[DD-RSH-CAM] vacancy-ordered double perovskite rubidium hexaiodotellurate(IV) in P4/mnc, neutral Va_Te defect, supercell size: 36 atoms (remark: doubtful: the cell, or its vacuum, may be too small for this result): calculated max. energy gap near E_F = 1.986 eV, calculated highest occupied to lowest unoccupied eigenvalue gap = 1.986 eV; vs measured: undoped Rb2TeI6 (P4/mnc): optical gap 1.46 eV (300 K, diffuse reflectance)
[MVS] TeS in P2_12_12_1, neutral S_Te defect (site 2 of 2), supercell size: 32 atoms: calculated max. energy gap near E_F = 1.456 eV, calculated highest occupied to lowest unoccupied eigenvalue gap = 1.456 eV
[r2SCAN0] uranium difluoride dioxide in R-3m, S_O defect, 1-in-14 replacement: calculated max. energy gap near E_F = 4.118 eV, calculated highest occupied to lowest unoccupied eigenvalue gap = 4.118 eV
[PBEsol] ordered Cd0.25Hg0.5Zn0.25S in I-42m, P_S defect, 1-in-16 replacement: calculated max. energy gap near E_F = 0.256 eV, calculated highest occupied to lowest unoccupied eigenvalue gap = 0.000 eV
[r2SCAN+D3(BJ)] YCuO3 in Pnma: calculated max. energy gap near E_F = 0.461 eV, calculated highest occupied to lowest unoccupied eigenvalue gap = 0.461 eV
[HSEsol] inverse trirutile Cr2WO6, neutral W_Cr defect, supercell size: 36 atoms (remark: not the ground state): calculated max. energy gap near E_F = 0.495 eV, calculated highest occupied to lowest unoccupied eigenvalue gap = 0.495 eV, net magnetic moment of the simulation cell (spin only) = 20 Bohr magnetons, maximum local spin moment = 2.879 Bohr magnetons
[r2SCANh+SOC] ordered In0.875Ga0.125P0.125As0.875 in P1, Sb_As defect (site 5 of 7), 1-in-14 replacement: calculated max. energy gap near E_F = 0.636 eV, calculated highest occupied to lowest unoccupied eigenvalue gap = 0.636 eV
[HSE06] Ba3SrTa2O9 in P-3m1, C_O defect (6-fold site), 11.1% C doping: calculated max. energy gap near E_F = 1.447 eV, calculated highest occupied to lowest unoccupied eigenvalue gap = 1.447 eV, net magnetic moment of the simulation cell (spin only) = 2 Bohr magnetons
[HSE06] Ga5AlN4P2 in P3, neutral P vacancy (next to 4 Ga), 36-atom cell: calculated max. energy gap near E_F = 1.395 eV, calculated highest occupied to lowest unoccupied eigenvalue gap = 0.000 eV
[vdW-DF] tetragonal scheelite bismuth vanadium tetraoxide, Ir_V defect, 1-in-4 replacement (remark: doubtful): calculated max. energy gap near E_F = 0.559 eV
[HSE06] HfZrPtSe6 in P3m1, neutral Pt_Hf defect, supercell size: 36 atoms: calculated max. energy gap near E_F = 0.507 eV, calculated highest occupied to lowest unoccupied eigenvalue gap = 0.507 eV
[HSE06] KRhTe2 in R-3m: calculated max. energy gap near E_F = 0.980 eV, calculated highest occupied to lowest unoccupied eigenvalue gap = 0.980 eV